{"formula": "LiY2AuO2Te2", "sg": "P-4m2", "case": "under uniaxial strain of +2.4% in the [100] direction, other dimensions fixed", "xc": "r2SCAN", "calculated energy band gap [eV]": 0.86}
{"formula": "LuNi2B2C", "sg": "I4/mmm", "case": "under uniaxial strain of +0.5% in the [001] direction", "xc": "LDA", "calculated energy band gap [eV]": 0.00, "observed": "unstrained LuNi2B2C (I4/mmm): band gap = 0 eV (a metal, no gap)"}
{"formula": "HgGa2S2Se2", "sg": "C2", "case": "+4.5% [100]/[010] shear strain", "xc": "ωB97X", "calculated energy band gap [eV]": 6.38}
{"formula": "TaW5Rh2", "sg": "P-4m2", "xc": "HSE03+SOC", "calculated energy band gap [eV]": 0.00}
{"formula": "SrCuAs", "sg": "P63/mmc", "xc": "HSE06", "calculated energy band gap [eV]": 0.56}
{"formula": "ZrS3", "sg": "P21/m", "case": "(001) plane strained biaxially by -1.2%", "xc": "HSE06+D3(BJ)", "calculated energy band gap [eV]": 1.81, "observed": "unstrained ZrS3 (P21/m): band gap = 2.0 eV (roughly, at an unstated temperature)"}
{"formula": "tungstenite (WS2)", "sg": "P63/mmc", "case": "under uniaxial strain of +2% in the [1-100] direction", "xc": "TASK", "calculated energy band gap [eV]": 1.14, "observed": "unstrained WS2 (P63/mmc): band gap = 1.35 eV (indirect, bulk)"}
{"formula": "YAlGe", "sg": "P-6m2", "xc": "r2SCAN", "calculated energy band gap [eV]": 0.00}